Calculated properties

* tetragonal Ni2VSn in I4/mmm: r2SCAN volume 13.6 Å³ per atom; vs expt.: Ni2VSn (Fm-3m): volume = 13.74 Å³/atom (diffraction)
* LuOCl in P4/nmm, no spin: HSE06+D3 volume 15.6 Å³ per atom
* hexagonal Pd2As in P63/mmc: r2SCAN calculated band gap 0.00 eV; vs expt.: Pd2As (Fe2P type (C22), P-62m): band gap = 0 eV (a metal, no gap)
* KSi3O2N3 in R3: r2SCAN magnetic moment 0.00 μB per atom